Calculated properties

1. AuLuSn (space group F4̄3m, #216): hybrid DFT (HSE06) calculated least direct gap 1.35 eV
2. ordered Mg₀.₂₅Zn₀.₇₅O (space group P4̄3m, #215): hybrid DFT (HSE06) calculated least direct gap 3.06 eV; vs experiment: Mg0.25Zn0.75O (alloy, P63mc): band gap = 3.83 eV (film, optical absorption)
3. ClCu₄Ge₂HI₄ (space group P3̄m1, #164): HSE06+D3 calculated least direct gap 1.45 eV, calculated band gap with spin-orbit coupling 1.35 eV, density 5.40 g/cm³, energy above competing phases 52 meV/atom
4. AgCsIn₂Te₄ (space group P3₁21, #152): hybrid DFT (HSE06) calculated least direct gap 1.05 eV, calculated band gap with spin-orbit coupling 0.82 eV
5. zircon-type lutetium vanadate: hybrid DFT (HSE06) calculated least direct gap 4.48 eV; vs experiment: band gap = 3.8 eV (single crystal)
6. NaO₈SmW₂ (space group I4̄, #82): hybrid DFT (HSE06) (remark: 4f levels left out) calculated least direct gap 5.57 eV, calculated band gap with spin-orbit coupling 5.43 eV
7. strontium pyrotantalate (space group Fd3̄m, #227): PBE0 calculated least direct gap 3.87 eV, calculated band gap with spin-orbit coupling 3.82 eV, density 7.18 g/cm³, energy above competing phases 59 meV/atom; vs experiment: Sr2Ta2O7 (Cmcm): band gap = 4.6 eV (powder), band gap = 4.5 eV
8. Na2ZnSnS4 (space group I-42m): DFT (r2SCAN) calculated least direct gap 2.74 eV; vs experiment: Na2ZnSnS4 (tetragonal, I-4): band gap = 3.1 eV
9. Pa₃Rh₃Sb₄ (space group I4̄3d, #220): hybrid DFT (HSE06) calculated least direct gap 1.16 eV, calculated band gap with spin-orbit coupling 0.82 eV
10. C₂CaO₆Sn (space group R3̄, #148): hybrid DFT (HSE06) calculated least direct gap 4.82 eV, calculated band gap with spin-orbit coupling 4.74 eV, density 3.47 g/cm³, energy above competing phases 79 meV/atom
11. gamma-BIBO: hybrid DFT (HSE06) calculated least direct gap 4.84 eV
12. CaCuO₂ (space group Cmmm, #65): r²SCAN+U calculated least direct gap 1.78 eV